Ca2Ni7P4 (Pmn21): calculated and measured properties

Volume. Calculations give 13.11 Å³/atom with r²SCAN+rVV10, 13.25 Å³/atom with r²SCAN and 13.46 Å³/atom with GGA-PBE. Measurements give 13.61 Å³/atom (diffraction).